Calculated properties

Compound	Symmetry	System	Theory	Calculated E_gap [eV]	measured
ZrCu₃(0001) slab	P6₃/mmc, No. 194	10.4 Å thick layer	HSE06 hybrid DFT	0.00	-
YMn₂Si₂	I4/mmm, No. 139	-	vdW-DF-C09	0.00	-
V₂Ru₂Ga(010) slab	Cmcm, No. 63	10.6 Å thick layer	DFT (PBEsol)	0.00	-
SrAgCu(100) slab	I4̄m2, No. 119	8.5 Å thick layer	HISS	0.00	-
Pd₂B(001) slab	Pnnm, No. 58	6.2 Å thick layer	HSE06 hybrid DFT	0.00	-
Te	C2	-	HSE06+D3(BJ)	0.41	Te (helical chains): band gap 0.33 eV
ZnIn₂GeN₄	Fmm2, No. 42	-	HSE06 hybrid DFT	1.58	-
MnAl	-	thin (100)-oriented layer, thickness t ≈ 8 Å (ordered-cell indices), Ga substitution at the outermost Al sites	r2SCAN meta-GGA	0.00	-
RaI₄	P1̄, No. 2	-	r2SCAN meta-GGA	1.80	-
Ta5WC6	C2/m	(110) surface, 8.9 Å film	DFT (PBEsol)	0.00	-
La₂Ni₂Ga(100) slab	P4/mbm, No. 127	3.6 Å thick layer	r2SCAN+rVV10	0.00	-
Ti₆PtTe₂	P6̄2m, No. 189	-	DFT (PBEsol)	0.00	-
MgNiO₃(0001) slab	R3̄, No. 148	9.0 Å thick layer	GW (G₀W₀@r2SCAN)	3.41	-
Ti₄CuAl₃(112̄0) slab	R3m, No. 160	5.7 Å thick layer	HSE06 hybrid DFT	0.00	-
Ti₂WCu₄Al(100) slab	P2₁/m, No. 11	11.6 Å thick layer	DFT (PBEsol)	0.00	-
LiMnF₄(110) slab	P2₁/c, No. 14	8.5 Å thick layer	LDA+U	2.06	-
NaO₃(010) slab	Imm2, No. 44	8.1 Å thick layer	HSE03	0.00	-
Pd₅Ag	-	thin (010)-oriented layer, ~12 Å thick, outermost Pd replaced by Ni	DFT (PBEsol)	0.00	-
Y2AuAg3	P4mm	(110) surface, 7.8 Å film	HSE06 hybrid DFT	0.00	-
Sc₂Cu₂In	P4/mbm, No. 127	-	OFR2	0.00	-
Sr3BiS4	I4/mmm	(100) surface, 12.0 Å film	HSE06 hybrid DFT	0.00	-
VMo₄(010) slab	C2/m, No. 12	6.6 Å thick layer	HSE06 hybrid DFT	0.00	-
AgPdAuSn₄	P2/m, No. 10	-	DFT (PBEsol)	0.00	-
Zr₂Ir₃In₂	Cm, No. 8	-	HSE06 hybrid DFT	0.00	-
MnAl₃	-	thin (100)-oriented layer, ~9 Å thick	HISS	0.00	-
Ta₂WMo₂	Fmm2, No. 42	-	MS0	0.00	-
Lu₆PS₄	Cmcm, No. 63	-	HISS	0.00	-
SiBiTe₃	P3̄1m, No. 162	isolated sheet, layer count 2	HSEsol	1.58	bulk SiBiTe3 (R-3): band gap 0.25 eV (infrared absorption edge)
CdHg₄SSe₄(010) slab	Imm2, No. 44	4.3 Å thick layer	r2SCAN+D4	1.43	-
Ti₃In₂(0001) slab	R3̄m, No. 166	9.8 Å thick layer	DFT (PBEsol)	0.00	-
ordered ZnS₀.₆Se₀.₄	C2, No. 5	-	DD-RSH-CAM	3.47	-
SnS	P212121	-	HISS	2.04	SnS (Pnma): band gap 1.08 eV (300 K, optical absorption)